DFT results

With LDA, we obtain for monoclinic Nb4SeTe7 (No. 6) (remark: doubtful: it includes the strain energy of another functional's geometry) a ΔH_f of -0.5 eV/atom.
Calculations on SnCdF4 (R-3m) with SevenNet-0 (machine-learned potential) yield a ΔH_f of -2.2 eV/atom.
With r2SCAN+rVV10, we obtain for hexagonal TaW2N3 (tantalum tungsten nitride) (No. 187) a ΔH_f of -0.6 eV/atom.
Calculations on rhombohedral NiPt intermetallic (No. 166) with LAK (remark: doubtful: it includes the strain energy of another functional's geometry) yield a ΔH_f of -0.2 eV/atom. Experimentally, NiPt (P4/mmm) has a formation enthalpy of -19 kJ/mol, or -0.096 eV/atom (298 K, calorimetry).
With LAK, we obtain for tetragonal Mn2Co5Ni intermetallic (No. 123) (remark: doubtful: it includes the strain energy of another functional's geometry) a ΔH_f of 0.3 eV/atom.
With PBE, we obtain for tetragonal GaAlO3 (gallium aluminum oxide) (No. 140) a ΔH_f of -2.0 eV/atom.
With PET-OMat-S (machine-learned potential), we obtain for hexagonal Cu2SbBi (No. 187) a ΔH_f of 0.1 eV/atom.
Calculations on 2H-SiGe with r2SCAN yield a ΔH_f of 0.0 eV/atom.
Calculations on LiAlMn4Se8 (F-43m) with SevenNet-l3i5 (machine-learned potential) (remark: not the ground state) yield a ΔH_f of -0.6 eV/atom.
Calculations on rhombohedral Li2NbOsS6 (lithium niobium osmium sulfide) (No. 148) with rSCAN (remark: doubtful: it includes the strain energy of another functional's geometry) yield a ΔH_f of -0.7 eV/atom.
With MACE-MPA-0 (machine-learned potential), we obtain for monoclinic Sn3GeO4 (No. 8) (remark: doubtful: it includes the strain energy of another functional's geometry) a ΔH_f of -1.3 eV/atom.
With rev-vdW-DF2, we obtain for Ir3Pb (Pm-3m) a ΔH_f of 0.7 eV/atom.
Calculations on monoclinic K6S2HCl (No. 5) with PBEsol yield a ΔH_f of -0.9 eV/atom.
Calculations on trigonal GeSSe (No. 156) with LDA yield a ΔH_f of -0.2 eV/atom.
Calculations on orthorhombic HfV4N5 (hafnium vanadium nitride) (No. 71) with LDA (remark: doubtful: it includes the strain energy of another functional's geometry) yield a ΔH_f of -1.5 eV/atom.
Calculations on hexagonal In5AgTe3 (indium silver telluride) (No. 189) with PET-OMAD-S (machine-learned potential) yield a ΔH_f of 0.0 eV/atom.
Calculations on rhombohedral MgPbS2 (magnesium lead sulfide) (No. 160) with WC yield a ΔH_f of -0.8 eV/atom.
With rSCAN, we obtain for orthorhombic CuFeBr4 (copper iron bromide) (No. 65) (remark: doubtful: it includes the strain energy of another functional's geometry) a ΔH_f of -0.7 eV/atom.
With LDA, we obtain for trigonal In3Sc2AlN6 (indium scandium aluminum nitride) (No. 157) a ΔH_f of -1.0 eV/atom.
Calculations on GeSiCSn (Pmm2) with PET-MAD-S 1.6 (machine-learned potential) yield a ΔH_f of 0.4 eV/atom.
With MACE-MPA-0 (machine-learned potential), we obtain for VPtNi (Imm2) a ΔH_f of -0.4 eV/atom.
Calculations on GeSiN2O (Cc) with PBE (remark: doubtful: it includes the strain energy of another functional's geometry) yield a ΔH_f of -1.1 eV/atom.
Calculations on cubic Pb2TiRuO6 (lead titanium ruthenium oxide) (No. 225) with PBE yield a ΔH_f of -1.6 eV/atom.
Calculations on hexagonal FeZr6TeS (No. 174) with PBEsol yield a ΔH_f of -0.7 eV/atom.